Computed values

Formula; Symmetry; System; Theory; Calculated E_g [eV]; expt.
2H-GaS; -; +4.5% biaxial strain in the (0001) plane, other dimensions held; PBE+D3(BJ); 0.81; unstrained GaS (P63/mmc): band gap = 2.5 eV
Hg₂PI; R3m; +1.2% uniaxial strain along [11-20]; PBE+D3(BJ); 0.00; -
Rb₂Au₂Hf₂PN₃; Fmm2; -; HSE06; 1.19; -
GeS₂O₆; P2₁/c; on the lattice of GeSe2O6; HSE06@PBE; 4.06; -
CsRe2P2; I4/mmm; -; PBEsol; 0.00; -
anatase (TiO₂); -; -; mBJ; 3.20; band gap = 3.23 eV (anatase)
Na4PtPdF12; R-3m; -; SCAN; 2.09; -
ordered Hf₀.₅Ti₀.₅O₂; P4̄m2; -; r2SCAN; 2.88; Hf0.5Ti0.5O2 (orthorhombic, Pbcn): optical gap = 3.42 eV (film, as deposited, indirect allowed transition, XPS Hf:Ti 0.48:0.52, optical absorption)
4H-SiC; P6₃mc; -0.5% uniaxial strain along [0001]; PBEsol+D3(BJ); 2.37; unstrained SiC (4H, P63mc): band gap = 3.26 eV (indirect)
Cu₂GaAlO₄; P3̄m1; +2% biaxial strain in the (0001) plane, other dimensions held; LDA; 1.14; unstrained CuAl0.5Ga0.5O2 (alloy, R-3m): band gap = 2.84 eV (optical absorption)
2H-CuAlO₂; -; -; GW (G0W0@PBE); 2.99; -
wurtzite GaN; -; +1% uniaxial strain along [1-100]; GLLB-SC; 2.82; unstrained GaN (hexagonal, P63mc): band gap = 3.36 eV (300 K)
TeMoSe₆; Pmm2; -; LDA; 0.00; -
zinc blende CdS; -; +1% uniaxial strain along [001]; r2SCAN; 1.50; unstrained CdS (sphalerite, F-43m): band gap = 2.42 eV (298 K)
ordered Hf₀.₂₅Ti₀.₇₅O₂; P4̄m2; +1% biaxial strain in the (100) plane, other dimensions held; PBEsol; 2.07; -
Ge3SiO8; C2/m; -0.8% uniaxial strain along [001]; rev-vdW-DF2; 2.13; -
GaAlPSb; P3m1; on the lattice of GaAlAsSb; HSE03; 0.00; -
B2 ZrRh; -; -; PBE; 0.00; ZrRh (phase not stated): band gap = 0 eV (a metal, no gap)
ordered Sn₀.₂₅Si₀.₂₅Ge₀.₅; C2/m; -1% biaxial strain in the (001) plane; vdW-DF-C09; 0.00; -
HfZrTi2Ge2Si6; C2; -; AM05; 0.00; -
ZrTaC₂; R3̄m; +1.2% uniaxial strain along [0001]; PW91; 0.00; -
Ni₂MnHg; Fm3̄m; on the lattice of Ni2MnIn; PBE; 0.00; -
HfO₂; P3₁21; -; HSE06@PBE; 6.03; HfO2 (amorphous): band gap = 5.7 eV (electron energy loss spectroscopy)
zinc blende AlP; -; +2.25% biaxial strain in the (001) plane, other dimensions held; GW (G0W0@PBEsol); 2.22; unstrained AlP (F-43m): band gap = 2.45 eV (300 K)